According to r2SCAN+rVV10, CCaI3NS [P2_1] has a volume per atom of 32 Å³ per atom.
According to r2SCAN+D4, As2STe2 [R-3m] has a volume per atom of 26 Å³ per atom.
According to r2SCAN, BaGaGe [P-6m2] has a volume per atom of 28 Å³ per atom.
At the r2SCAN+rVV10 level, Br3LiRa [Pm-3m] shows a volume per atom of 28 Å³ per atom.
According to r2SCAN+D4, Lu2SiBr2 [P-3m1] has a volume per atom of 27 Å³ per atom.
According to PBEsol, Ca2Mg17 [R-3m] has a volume per atom of 25 Å³ per atom.
According to r2SCAN+rVV10, Cl4HgSr [I-42m] has a volume per atom of 28 Å³ per atom.
According to r2SCAN, Sm3Ga5HfO14 [P3] has a volume per atom of 13 Å³ per atom.
At the r2SCAN+rVV10 level, Cl6HfHg2 [I-4] shows a volume per atom of 31 Å³ per atom.
At the r2SCAN level, BiBrLi2Se2 [R3m] shows a volume per atom of 26 Å³ per atom.
According to optB86b-vdW, BiBr2F [Cmcm] has a volume per atom of 28 Å³ per atom.
At the r2SCAN level, AgCs3O [R-3] shows a volume per atom of 42 Å³ per atom.
At the r2SCAN+rVV10 level, BiPtSe [P3m1] shows a volume per atom of 23 Å³ per atom.
At the r2SCAN level, LiPt [Pm-3m] shows a volume per atom of 12 Å³ per atom. In the lab, LiPt (P-6m2) shows a volume of 13.62 Å³/atom (diffraction).
At the r2SCAN+D4 level, Br2O2W [Cc] shows a volume per atom of 22 Å³ per atom.
At the r2SCAN level, rock-salt HK shows a volume per atom of 23 Å³ per atom. When it is measured, the volume is 23.15 Å³/atom (diffraction).
According to PBEsol, AlAsCa [I4/mmm] has a volume per atom of 21 Å³ per atom.
At the r2SCAN+rVV10 level, K2S3SbTl [Cm] shows a volume per atom of 29 Å³ per atom.
According to r2SCAN, tetragonal NbO5P has a volume per atom of 12 Å³ per atom. As measured, it has a volume of 11.97 Å³/atom (298 K, diffraction).
According to r2SCAN, O6SnSr2Ti [P2_1/c] has a volume per atom of 13 Å³ per atom.
According to r2SCAN+rVV10, Cl6Cs2Pa [Fm-3m] has a volume per atom of 33 Å³ per atom.
According to r2SCAN, GeLa2Ni [Amm2] has a volume per atom of 25 Å³ per atom.
According to PBE, Lu3Mg3Pd2Rh [P-62m] has a volume per atom of 21 Å³ per atom.
According to r2SCAN+rVV10, KNbS2 [P63/mmc] has a volume per atom of 20 Å³ per atom. Experimentally, KNbS2 (P63/mmc) has a volume of 19.65 Å³/atom (diffraction).
At the r2SCAN level, Na2BeF4 [P21/c] shows a volume per atom of 12 Å³ per atom. Experimentally, it has a volume of 12.51 Å³/atom (diffraction).
According to r2SCAN, BP [R3m] has a volume per atom of 12 Å³ per atom. Experimentally, BP (F-43m) has a volume of 11.77 Å³/atom (diffraction).
At the PBEsol level, GeNa2S3 [Cmc2_1] shows a volume per atom of 25 Å³ per atom.
According to r2SCAN, CNbTa [P3m1] has a volume per atom of 14 Å³ per atom.
According to r2SCAN, CaIn [Pm-3m] has a volume per atom of 28 Å³ per atom.
At the r2SCAN level, Ba2DyO6Ta [I4/m] shows a volume per atom of 15 Å³ per atom.
At the r2SCAN+rVV10 level, LiYPdSn [F-43m] shows a volume per atom of 19 Å³ per atom.
According to PBEsol, ScTh2 [I4/mmm] has a volume per atom of 28 Å³ per atom.